DFT results

Hf3O9PbSr2 (space group P4/mmm), [100]–[001] shear strain: +3.6%; DFT (PBE); elastic strain energy 4.502 meV atom⁻¹; tangential stress 2.822 GPa
GeMnNiSn (space group F-43m); PW91; magnetization M 1.09 Bohr magnetons per atom
Ga6PAs5 (space group Cm), -0.75% biaxial strain in the (001) plane; DFT (PBE); cell volume per atom 22.9 Å³ per atom
silver cobaltite (AgCoO2) (space group R-3m), uniaxial [0001] strain of +1.5%; PBE+U; cell volume per atom 11.3 Å³ per atom
Fe2OF3 (space group Cmcm), +0.5% biaxial strain in the (001) plane; DFT (PBE) (remark: not the ground state); magnetization M 1.50 Bohr magnetons per atom
Nb2Se6Sn, isolated sheet, constrained to the SnNb2S6 lattice; DFT (PBE); calculated energy band gap 0.00 eV
BeS4Zn3 (space group P3m1), +1% isotropic strain within the (11-20) plane; PBEsol+D3; electron band mass 0.20 m_0
CMoNZr (space group P3m1), [0001]–[11-20] shear strain: +4.5%; MACE-MPA-0 (machine-learned potential); elastic strain energy 5.318 meV atom⁻¹; tangential stress 2.610 GPa
Cd4SSnTe4 (space group R3m); rev-vdW-DF2; crystal density 6.773 g/cm^3; mean nearest-neighbour distance 2.974 Å; cell length a 4.263 Å; unit cell dimension c 51.92 Å; mean distance between the cadmium site and the 6 closest atoms 3.008 Å
anatase-type tin(IV) oxide; DFT-LDA; cell volume per atom 13.5 Å³ per atom [experimental value: SnO2 (P42/mnm): volume = 11.92 Å³/atom (diffraction)]
Al2BiO6Sc (space group P21/c); DFT (PBEsol); cell volume per atom 11.9 Å³ per atom
anti-PbCl2-type dicesium selenide; DFT (PBE); crystal density 4.102 g/cm^3; mean nearest-neighbour distance 3.599 Å; cell length a 9.104 Å; unit-cell parameter b 5.609 Å; unit cell dimension c 10.93 Å; shortest interatomic distance involving Cs 3.572 Å [experimental value: Cs2Se (phase not stated): density = 4.39 g/cm³ (pycnometric)]
AlLuO6Sc2 (space group P-6m2), uniaxial [0001] strain of +1.5%; DFT (PBEsol); cell volume per atom 12.0 Å³ per atom
ordered Ga2S1.5Te1.5 (space group C2/m), under an applied pressure of 3 GPa; PBE+D3(BJ); density of states N(E) averaged over approximately EF ± 0.2 eV 0.235 states/eV per atom
ordered Si0.5Ge0.5O2 (space group Pmn21); MACE-MPA-0+D3(BJ) (machine-learned potential); cell volume per atom 8.7 Å³ per atom
Nb4S3Se4Te (space group P3m1); optB88-vdW; cell volume per atom 22.6 Å³ per atom
TaNb4C5 (space group R-3m), +1.5% biaxial strain in the (0001) plane; DFT (PBE); cell length a 3.216 Å; unit cell dimension c 38.42 Å; crystal density 8.866 g/cm^3; mean nearest-neighbour distance 2.251 Å; smallest first-neighbour distance of carbon 2.247 Å; maximum first-shell bond length around carbon 2.268 Å
BaMg2Sb2 (space group P-3m1); GW (G0W0@PBE); calculated energy band gap 1.45 eV
BaCuPbO4 (space group I4mm), +0.75% biaxial strain in the (100) plane; DFT (PBEsol); cell volume per atom 13.8 Å³ per atom
MgO3Zn2 (space group P3m1), +0.75% isotropic strain within the (0001) plane; DFT (PBE) (remark: without LO-TO splitting); highest phonon wavenumber at q = 0 (without LO–TO splitting) 559 cm^-1
CdCoO2 (space group R-3m); DFT (PBEsol); magnetization M 0.76 Bohr magnetons per atom
manganous sulfide (MnS) (space group R-3m), ε_biax = +3.6% in the (0001) plane, all other strains zero; PET-OMat-S (machine-learned potential); elastic strain energy 11.99 meV atom⁻¹; mean in-plane stress σ∥ (positive = tensile) 2.961 GPa
C2HfSi (space group R3m); DFT (PBEsol); lowest optical-branch frequency at the BZ center (negative for an imaginary mode) 125.4 cm^-1
PbSn (space group Pm-3m); PW91; density of states N(E) averaged over approximately EF ± 0.2 eV 0.637 states/eV per atom; Fermi velocity averaged over the Fermi surface 12.13 10⁵ m/s
K2NaAlF6 (space group Fm-3m), +1% biaxial strain in the (111) plane; DFT (PBEsol) (remark: without LO-TO splitting); highest phonon wavenumber at q = 0 (without LO–TO splitting) 568 cm^-1 [experimental value: unstrained K2NaAlF6 (Fm-3m): highest zone-centre phonon = 590 cm⁻¹ (infrared band)]
Al3GaN4 (space group Pm-3m), +2.25% biaxial strain in the (001) plane, other dimensions held; DFT (PBEsol) (remark: without LO-TO splitting); highest phonon wavenumber at q = 0 (without LO–TO splitting) 659 cm^-1
1T-SnSe2 (space group P-3m1), +3% shear strain between [1-100] and [11-20]; PBE+D3(BJ); mean nearest-neighbour distance 2.712 Å; smallest first-neighbour distance of selenium 2.712 Å; maximum first-shell bond length around selenium 2.751 Å
SeTe2Zn3 (space group I-4m2); DFT (PBE); lowest optical-branch frequency at the BZ center (negative for an imaginary mode) 41.52 cm^-1
CoRuTaTi (space group P4mm); PET-OMat-S (machine-learned potential); incompressibility 202 GPa
Cu5Gd3In2Se8 (space group Cm); PBE+U; cell volume per atom 23.2 Å³ per atom
LiN3Si2 (space group Cmc21); SCAN (remark: doubtful: it includes the strain energy of another functional's geometry); formation enthalpy -1.29 eV per atom
InLi3O2 (space group R-3m), under an applied pressure of 7.5 GPa; DFT (PBEsol) (remark: without LO-TO splitting); highest phonon wavenumber at q = 0 (without LO–TO splitting) 885 cm^-1